Simulation summary

molybdenum oxide MoO3 (space group Pbcn) | HSEsol | heat of formation: -1.92 eV atom⁻¹ [observed: MoO3 (Pnma): formation enthalpy = -745.3 kJ/mol (298 K, Kubaschewski thermochemical tables)]
ordered NdGa0.5Al0.5O3 (space group P2_1/c) | HSE | heat of formation: -3.07 eV atom⁻¹
Sc3Sb2 (space group P4/nmm) | r²SCAN | heat of formation: -0.98 eV atom⁻¹
BaLaThSc2Si2S (space group P4/nmm) | r²SCAN | heat of formation: -1.07 eV atom⁻¹
scandium indium zirconium nitride Sc2In2Zr2N3 (space group P-3m1) | r²SCAN | heat of formation: -1.45 eV atom⁻¹
thallium gallium arsenide TlGa3As4 (space group I-42m) | r2SCAN+rVV10 | heat of formation: -0.29 eV atom⁻¹
samarium bromide SmBr3 (space group Cmcm) | r2SCAN+rVV10 | heat of formation: -2.17 eV atom⁻¹ [observed: formation enthalpy = -216 kcal/mol (298 K)]
ordered Cs0.5K1.5SnCl4 (space group P1) | r²SCAN | heat of formation: -1.79 eV atom⁻¹
LiTeO3 (space group R3) | r2SCAN+rVV10 | heat of formation: -1.46 eV atom⁻¹
TaSeS (space group Pnma), NSP calculation | r2SCAN+rVV10 | heat of formation: -1.07 eV atom⁻¹
Ge(SeO3)(TeO3) (space group P213) | r2SCAN+rVV10 | heat of formation: -1.27 eV atom⁻¹
scandium telluride Sc2Te (space group Pnma) | r²SCAN | heat of formation: -0.92 eV atom⁻¹
Zn5OS4 (space group I-4) | r²SCAN | heat of formation: -1.05 eV atom⁻¹
Li2MgSn2Se4 (space group R3m) | r2SCAN+rVV10 | heat of formation: -0.95 eV atom⁻¹
intermetallic Ta3NbHg (space group P4/nmm), NSP calculation | r²SCAN | heat of formation: 0.07 eV atom⁻¹
manganese aluminum nitride Mn4AlN5 (space group R-3m) | r²SCAN | heat of formation: -0.72 eV atom⁻¹
ordered MgTe0.08S0.92 (space group Immm) | r²SCAN | heat of formation: -1.59 eV atom⁻¹
barium lead telluride BaPbTe2 (space group P4_12_12) | r2SCAN+rVV10 | heat of formation: -1.27 eV atom⁻¹
tantalum molybdenum antimonide TaMo2Sb (space group P4/nmm) | r²SCAN | heat of formation: 0.01 eV atom⁻¹
Ca2Hf3O8 (space group P-1) | HSE | heat of formation: -3.43 eV atom⁻¹
WO2 (space group Pna21) | r2SCAN+U | heat of formation: -1.91 eV atom⁻¹ [observed: WO2 (P21/c): formation enthalpy = -587 kJ/mol, or -2.03 eV/atom]
nickel gold oxide Ni9Au2O13 (space group Pm) | r²SCAN | heat of formation: -0.99 eV atom⁻¹
inverse spinel MgIn2O4 (space group P4_122) | r²SCAN | heat of formation: -2.15 eV atom⁻¹
copper aluminum oxide Cu3Al4O8 (space group P2_1/c) | r2SCAN+U | heat of formation: -2.47 eV atom⁻¹